{"compound": "CuFeO2 (cuprous ferrite)", "space_group": "Amm2, No. 38", "method": "r²SCAN+U", "bulk modulus [GPa]": 178, "measured": "CuFeO2 (R-3m): bulk modulus = 148 GPa (powder, high-pressure X-ray diffraction)"}